{"compound": "Mg8HgCd23Se32", "space_group": "P-42m", "method": "HSEsol", "net magnetic moment [μB/atom]": 0.00}
{"compound": "Pt2Cd", "space_group": "I41/amd", "method": "r2SCAN", "net magnetic moment [μB/atom]": 0.00}
{"compound": "Ga2Ti7O6", "space_group": "C2/m", "system": "(40-1) surface", "method": "r2SCAN", "remark": "on (40−1), with the saddle 0.43 eV below the gas", "barrier to splitting gaseous H2 in r2SCAN [eV]": 0}
{"compound": "NiV2S4", "space_group": "P-3m1", "method": "r²SCAN+rVV10", "theoretical band gap [eV]": 0.00}
{"compound": "Pb3V2O8", "space_group": "R-3m", "system": "(01-12) surface", "method": "r2SCAN", "remark": "perhaps lowered by a distortion", "surface energy [J/m2]": 0.34}
{"compound": "ordered Sc0.5Al0.5N", "space_group": "Pna21", "method": "HSE06", "theoretical least direct gap [eV]": 4.33}
{"compound": "AgCuZrTe3", "space_group": "C2/m", "method": "r²SCAN+rVV10", "volume [Å³/atom]": 26.6}
{"compound": "V3MoO6", "space_group": "R3", "system": "neutral vacancy on the Mo sublattice, Mo-rich", "method": "r²SCAN+U", "formation energy [eV]": 2.28}
{"compound": "HfTi2O6", "space_group": "Pbcn", "method": "r²SCAN+rVV10", "net magnetic moment [μB/atom]": 0.00}
{"compound": "NaPr(CO3)2", "space_group": "Pmc21", "method": "r2SCAN", "remark": "4f moments left out", "net magnetic moment [μB/atom]": 0.00}
{"compound": "AgPd5Te8", "space_group": "F-43m", "system": "(110) surface", "method": "r2SCAN", "surface energy [J/m2]": 0.41}
{"compound": "MgZr5N6", "space_group": "C2/m", "method": "HSE06", "theoretical band gap [eV]": 0.00}
{"compound": "CeScSi", "space_group": "I4/mmm", "system": "temperature: 1600", "method": "PET-OMat, by classical dynamics", "mean linear thermal expansion from 300 K to 1600 K in dynamics under a universal potential [10⁻⁶/K]": 12.9}
{"compound": "MgGa2GeN4", "space_group": "Pmn21", "method": "r²SCAN+rVV10", "net magnetic moment [μB/atom]": 0.00}
{"compound": "ordered Sb2Se2.625S0.375", "space_group": "P-1", "system": "Na interstitial defect", "method": "r²SCAN+rVV10, against HSE06's band edges", "defect's donor level, below the conduction-band bottom [eV]": 0.13, "defect's acceptor level, above the valence-band top [eV]": 1.34, "defect's deepest level, from the nearer band edge [eV]": 0.13}
{"compound": "Co2VAl", "space_group": "Fm-3m", "method": "r2SCAN", "largest atomic moment [μB]": 1.12, "magnetisation [T]": 0.50, "size of the spin polarisation at Fermi level [%]": 100, "lead of parallel spins over the best other order [meV per magnetic atom]": 106, "experimental value": "ordered moment 0.92 μB (for Co), saturation moment per atom 0.412 μB (L2_1/B2, partial B2 disorder)"}